Calculated properties

Within rev-vdW-DF2, Ge2SSe in P21/m is found to have a lattice parameter a of 4.360 Å, a lattice constant b of 3.790 Å, a c lattice constant of 10.79 Å, a mass density of 4.772 g/cm³, a mean nearest-neighbour distance of 2.493 Å and a conventional-cell β of 90.52 degrees.
Ru5Pt3 in C2 was studied in MACE-MPA-0 (machine-learned potential), where its formation enthalpy equals 0.03 eV per atom.
a (110)-oriented CuSn4 surface in Ccce (t_film = 5.7 Å) was studied in PBE, where its E_vac − EF equals 4.25 eV.
The (100) surface of AlGaN2 in P-4m2 (14.1 Å film) was studied in PBE+D3(BJ) (remark: doubtful: it includes the strain energy of another functional's geometry), where its surface formation energy equals 2.44 J m-2.
Within MACE-MPA-0+D3(BJ) (machine-learned potential), ScGaAl2O6 in R3 is found to have a volume per atom of 9.6 A^3/atom.
Sc4HfZrO10 in Amm2 was studied in r2SCAN, where its mass density equals 4.683 g/cm³, its mean nearest-neighbour distance equals 2.043 Å, its lattice parameter a equals 10.51 Å, its lattice constant b equals 3.940 Å, its c lattice constant equals 10.44 Å and its average distance between Sc and its 6 nearest neighbours equals 2.131 Å.
Co4Pd in Immm was studied in MACE-MPA-0 (machine-learned potential) (remark: without LO-TO splitting), where its highest phonon wavenumber at q = 0 (without LO–TO splitting) equals 229 cm^-1.
NaAuPb in Fmmm was studied in optB88-vdW (remark: doubtful: it includes the strain energy of another functional's geometry), where its formation enthalpy equals -0.18 eV per atom.
Within MACE-MPA-0 (machine-learned potential), the point defect Cu_Zn (site 1 of 3) in Hg2Zn3S2Te3 in Cm (1/9 substitution) is found to have a substitution energy of 0.83 eV.
Within HSE06@PBE, a two-dimensional structure of Mg2ClBr3 in P2/m (number of layers: 2) is found to have an electron affinity of 2.16 eV.
A two-dimensional structure of HfTiSSe3 in Pm (number of layers: 2) was studied in r2SCAN+rVV10, where its E_vac − EF equals 5.53 eV.
Within LDA, a (100)-oriented TaNbP2 surface in Imm2 (t_film = 6.6 Å) (remark: doubtful: it includes the strain energy of another functional's geometry) is found to have a surface formation energy of 3.05 J m-2.
a (11-20)-oriented hexagonal WN surface in P-6m2 (t_film = 14.2 Å) was studied in LDA, where its D(E) averaged from about 0.2 eV below to about 0.2 eV above EF equals 0.501 states/eV per atom.
Within PBE, a (100) surface slab of Ba2PdO3 (t ≈ 10 Å, outermost Ba atoms replaced with Sr) is found to have a mean nearest-neighbour distance of 2.202 Å, a thickness t measured between outermost atomic centres of 7.695 Å and a distance from a substituted site to the nearest host atom in the film of 2.270 Å.
The (11-20) surface of InGaSbAs in R3m (4.3 Å film) was studied in PBEsol, where its surface formation energy equals 0.45 J m-2.
Within PBEsol, MgHfRe2Fe2 in Pm is found to have a lattice parameter a of 4.984 Å, a lattice constant b of 8.213 Å and a c lattice constant of 4.985 Å.
A two-dimensional structure of 2H-GaS (1 monolayer) was studied in PBE+D3(BJ), where its ionization potential equals 6.26 eV. Experimentally, GaS (P63/mmc) has an ionisation energy of 6.5 eV (ultraviolet photoemission in ultrahigh vacuum).
Within r2SCAN, a (001)-oriented monoclinic HfO2 surface in P2_1/c (t_film = 7.9 Å) (remark: doubtful: a label or description may not fit the structure that was computed) is found to have a calculated Eg of 4.76 eV. In the lab, bulk HfO2 (monoclinic, P21/c) shows a band gap of 5.8 eV.
A sheet of LiTa2S4 in P-3m1 (1 layer) was studied in PET-OMat-S (machine-learned potential) (remark: doubtful: it includes the strain energy of another functional's geometry), where its formation enthalpy equals -1.20 eV per atom.
Within PET-OMAD-S+D3(BJ) (machine-learned potential), a (110)-oriented YSc2N3 surface in I4/mmm (t_film = 4.6 Å) is found to have a surface formation energy of 1.65 J m-2.
A two-dimensional structure of InGaSTe was studied in LAK (remark: doubtful), where its electron affinity equals 3.09 eV.
Within r2SCAN+SOC, a sheet of TiSnSSe3 in Pm (2 layers) is found to have a D(E) averaged from about 0.2 eV below to about 0.2 eV above EF of 0.200 states/eV per atom.
ZnSnCTe in R3m was studied in PBEsol, where its volume per atom equals 21.2 A^3/atom.
Within LDA, a (110)-oriented TiMoSi4 surface in F222 (t_film = 4.0 Å) is found to have a surface formation energy of 2.30 J m-2.
Within PBE, the neutral point defect V_H in Sr2H2ClBr in P4mm (24 atoms/cell) is found to have a net spin magnetic moment per cell of 1 μB and a maximum spin magnetic moment on a single atom of 0.309 μB.
Within PBEsol, the (001) surface of Hf2NbN3 in Immm (9.5 Å film) is found to have a D(E) averaged from about 0.2 eV below to about 0.2 eV above EF of 0.507 states/eV per atom.
A neutral Mo vacancy in A15 Mo3Ga in Pm-3n (32-atom cell, Mo-rich) was studied in PBE, where its formation energy equals 2.94 eV.
BaSrSnTiO6 in Pmm2 was studied in PBE, where its mass density equals 5.934 g/cm³, its mean nearest-neighbour distance equals 2.131 Å, its lattice parameter a equals 5.722 Å, its lattice constant b equals 5.741 Å, its c lattice constant equals 4.153 Å and its average distance between Ba and its 12 nearest neighbours equals 2.905 Å.
A (11-20) surface slab of NaYF4 (slab thickness ca. 8 Å, Miller indices {110} referred to the underlying cubic lattice) was studied in HSEsol, where its ionization potential equals 9.02 eV.
Within PBEsol, YInGa3Al3N8 in Pm is found to have a formation enthalpy of -0.90 eV per atom.
Within PBEsol, Ga5AlP6 in P3m1 is found to have a calculated largest gap near EF of 1.329 eV and a calculated energy separation between the highest filled and lowest empty states of 1.329 eV.
Zn substituting for Al in Ti4InAlC2 in P-6m2 (1 in 4) was studied in LDA, where its D(E) averaged from about 0.4 eV below to about 0.4 eV above EF equals 0.420 states/eV per atom.